Calculated properties

With PET-OMat-S (machine-learned potential), we obtain for LaRuSi [No. 129] a ΔEf of -0.79 eV atom⁻¹.

Calculations on SrPtAs [I41md] with DFT (r2SCAN) (remark: doubtful) yield a phonon contribution to the basal-plane electrical resistivity at 300 K of 40.79 μΩ-cm and an electron-phonon coupling strength λ of 0.452.

Calculations on powellite (CaMoO₄) ((110) in-plane biaxial strain of -0.5%) with vdW-DF-C09 yield a strain energy of 0.283 meV atom⁻¹ and an average in-plane stress (tensile positive) of -0.714 GPa.

Calculations on In₃GaAlP₅ [No. 44] with DFT (PBEsol) (remark: without LO-TO splitting) yield a top zone-centre optical mode of 419 cm-1.

Calculations on TaAuAg [No. 129] with EAM (force field) yield a wavenumber of the lowest-lying optical phonon at the Brillouin zone centre (negative if imaginary) of 38.70 cm-1.

Calculations on Au (+3% uniaxial deformation along [001], cell otherwise fixed) with WC yield a product of resistivity and electron mean free path in the ab plane of 8.588 10⁻¹⁶ Ω m², an out-of-plane (c-axis) ρλ product of 8.500 10⁻¹⁶ Ω m², a strain energy of 7.815 meV atom⁻¹ and a σ (uniaxial, tension positive) of 5.182 GPa.

With MACE-MPA-0 (machine-learned potential), we obtain for HgZn₄SSe₄ [No. 160] ((101̄0) in-plane biaxial strain of +0.5%) a volume per atom of 24.4 Å3/atom.

Calculations on Sc₂YAlO₆ [No. 148] with DD-r²SCANH yield a calculated electronic band gap of 7.08 eV.

Calculations on AgAcPb2Se4 [I4/mmm] (on the lattice of NaAcPb2Se4) with DFT (r2SCAN) (remark: doubtful) yield a mean high-frequency relative permittivity of 11.42 and a mean long-wavelength refractive index of 3.380.

Calculations on TiNbMoIr [F-43m] with DFT (PBEsol) yield a ΔEf of -0.52 eV atom⁻¹.

With MACE-MPA-0 (machine-learned potential), we obtain for Ba2Ag2SO3 [Fmmm] (remark: doubtful: the cell and its end members may not have kept one structure) an energy of mixing ΔE_mix (reference states: BaAgO₂ and BaAgS₂, both in space group P4/mmm) of 53.70 meV atom⁻¹.

With Stillinger-Weber (force field), we obtain for ZnSe (remark: without LO-TO splitting) a top zone-centre optical mode of 338 cm-1. Experiment gives ZnSe (F-43m) a highest zone-centre phonon of 205 cm⁻¹ (zinc blende, powder, 300 K, Raman scattering).